Computed values

With HSE06, we obtain for AgAlTe2 [P4_12_12, tetragonal] a calculated direct gap Eg^dir of 2.05 eV. Experiment gives AgAlTe2 (I-42d) a band gap of 2.27 eV (300 K, room-temperature measurement quoted from Tell et al.).
With r2SCAN, we obtain for BaNiRuAs2 [P4/nmm, tetragonal] a volume of 20.9 Å³/atom.